{"formula": "β-silicon nitride", "case": "O_N (site 1 of 2), 1 in every 16 substituted", "xc": "vdW-DF-cx", "computed widest band gap in the vicinity of the Fermi level [eV]": 3.981, "computed electronic gap between occupied and empty levels [eV]": 0.000, "observed": "undoped Si3N4 (amorphous): band gap 5.0 eV (298 K)"}
{"formula": "InBP2", "sg": "P-4m2, tetragonal", "case": "Al_B, 1 in every 8 substituted", "xc": "HSE06@PBE", "computed widest band gap in the vicinity of the Fermi level [eV]": 1.038, "computed electronic gap between occupied and empty levels [eV]": 1.038}
{"formula": "ordered W0.25Mo0.75S0.75Se1.25", "sg": "P3m1, trigonal", "case": "As_Se (site 3 of 5), 20% As-doped", "xc": "PBEsol", "computed widest band gap in the vicinity of the Fermi level [eV]": 0.396, "computed electronic gap between occupied and empty levels [eV]": 0.000}
{"formula": "Ga3Te2Se", "sg": "C2/m, monoclinic", "case": "Fe_Ga (next to 1 Ga, 2 Se and 1 Te), 1 in every 18 substituted", "xc": "HSE06", "remark": "doubtful: the step to a band edge, which was taken from another method's bands, may not hold here", "computed widest band gap in the vicinity of the Fermi level [eV]": 1.206, "computed electronic gap between occupied and empty levels [eV]": 1.206, "observed": "Ga3Te2Se (alloy, C2/m): band gap 1.78 eV (nanostructure, room-temperature photoluminescence)"}
{"formula": "chalcopyrite MgSnAs2", "xc": "PBEsol", "computed widest band gap in the vicinity of the Fermi level [eV]": 0.474, "computed electronic gap between occupied and empty levels [eV]": 0.474}
{"formula": "InGaZnO4 (IGZO)", "sg": "Imma, orthorhombic", "xc": "PBE0@PBE", "computed widest band gap in the vicinity of the Fermi level [eV]": 4.047, "computed electronic gap between occupied and empty levels [eV]": 4.047, "observed": "InGaZnO4 (phase not stated): band gap 3.4 eV"}
{"formula": "ordered Hg0.5Zn0.5Se", "sg": "P3m1, trigonal", "xc": "HSE06", "computed widest band gap in the vicinity of the Fermi level [eV]": 0.624, "computed electronic gap between occupied and empty levels [eV]": 0.624}
{"formula": "ordered Mg0.625Zn0.375O", "sg": "P-1, triclinic", "xc": "HSE06@PBE", "computed widest band gap in the vicinity of the Fermi level [eV]": 4.143, "computed electronic gap between occupied and empty levels [eV]": 4.143}